crystal, symmetry, case, functional, remark, ionisation energy [eV], expt.
rhombohedral germanium selenide, -, "free-standing 2D crystal, 1 layer", GGA-PBEsol, doubtful, 6.09, "GeSe (orthorhombic (GeS-type, Pnma)): ionisation energy 5.47 eV (photoemission)"
o-hafnium oxide (100) surface, Pca2_1, 7.8 Å film, GGA-PBE, -, 6.99, -